First-principles data

Crystal & Symmetry & System & Method & Remark & Result & experimental value \\
\hline
orthorhombic ordered Pb2SnS2Te0.5Se0.5 & Amm2 & +1% biaxial (001) strain at constant perpendicular cell length & DFT-PBE & - & hole effective mass (harmonic mean over directions) 0.680 m0; strain energy per atom 1.878 meV per atom; avg. in-plane stress (+ = tension) 0.991 GPa & - \\
monoclinic Ca5CdO6 & Cm & uniaxially strained by +1.5% along [100] & DFT-PBE & - & electron effective mass m* 0.43 m0 & - \\
VFe & Pm-3m & - & DFT (LDA) & - & density of electronic states g(E) within roughly 0.2 eV on either side of the Fermi level 1.519 states/eV per atom; mean Fermi velocity ⟨vF⟩ 2.586 10⁵ m/s; spin polarisation of the electronic states near the Fermi level 56.48 %; Voigt–Reuss–Hill shear modulus 49.79 GPa; E_Hill 140.7 GPa; elastic stiffness constant C11 306.1 GPa & shear modulus = 65.6 GPa (ultrasonic pulse-echo) \\
orthorhombic FeCo2Ni & Pmm2 & lattice parameters set to FeCo2Pd values & DFT-PBEsol & - & density of electronic states g(E) within roughly 0.2 eV on either side of the Fermi level 1.028 states/eV per atom; mean Fermi velocity ⟨vF⟩ 2.400 10⁵ m/s; spin polarisation of the electronic states near the Fermi level -70.48 %; largest local magnetic moment (spin contribution) 2.632 μB & - \\
trigonal ordered MoSSe0.75Te0.25 & P3m1 & - & GFN1-xTB (tight binding) & doubtful: it relaxed to a cell whose proportions differ from the given one's by over 8%; without LO-TO splitting & maximum zone-center phonon frequency (no LO-TO splitting) 398 cm^-1 & - \\
rhombohedral ordered InP0.75As0.25 & R-3m & - & DFT-PBE & - & density of electronic states g(E) within roughly 0.2 eV on either side of the Fermi level 0.535 states/eV per atom & - \\
cubic germanium(II) telluride & - & - & DFT-PBEsol & - & Poisson's ratio νH in the Hill approximation 0.178; longitudinal sound velocity vl (polycrystalline) 4.272 km/s; transverse acoustic velocity vT in polycrystalline form 2.674 km/s; Debye temperature (elastic) 297.0 K & GeTe (R3m): Poisson's ratio = 0.27 (resonant ultrasound spectroscopy at room temperature), longitudinal speed of sound = 3437 m/s, or 3.437 km/s, transverse speed of sound = 1.74 km/s (polycrystal, 300 K, resonant ultrasound), Debye temperature = 166 K (calorimetric, low-temperature limit) \\
orthorhombic Na2ZnS2 & Ibam & - & DFT-PBE & - & a 6.466 Å; b-axis length 11.18 Å; cell parameter along the c axis 5.972 Å; ρ_calc 2.701 g/cm^3; nearest-neighbor distance averaged over all atoms 2.544 Å & - \\
TiSnS4 & - & two-dimensional (2D) nanosheet, biaxial in-plane strain ε = +4.8% & HSEsol & - & calculated band gap 0.84 eV & - \\
monoclinic Li3Fe2Si2O8 & Pc & - & DFT-r2SCAN & - & largest local magnetic moment (spin contribution) 3.990 μB & - \\
orthorhombic ordered AlP0.875As0.125 & Pmm2 & uniaxially strained by +2% along [010] & PBE0@PBE & - & calculated minimum direct band gap 2.768 eV & - \\
TiGe & Fm-3m & - & RPBE & - & formation energy from the elements -0.41 eV/atom & - \\
FeMnNiPt & P4/mmm & - & MACE-MPA-0 (machine-learned potential) & - & Voigt–Reuss–Hill shear modulus 90.04 GPa; E_Hill 233.0 GPa; elastic stiffness constant C11 260.1 GPa; elastic stiffness constant C12 111.5 GPa; elastic stiffness constant C13 169.3 GPa; elastic stiffness constant C33 312.6 GPa & - \\
tetragonal Pd5CdSe & P4/mmm & - & DFT-PBEsol & without LO-TO splitting & maximum zone-center phonon frequency (no LO-TO splitting) 220 cm^-1 & - \\
Tl2ClBr & P4/mmm & - & DFT (LDA) & - & cell volume per atom 27.2 Å^3/atom & - \\
monoclinic W3VSi8 & P2/m & - & DFT (LDA) & - & density of electronic states g(E) within roughly 0.4 eV on either side of the Fermi level 0.244 states/eV per atom & - \\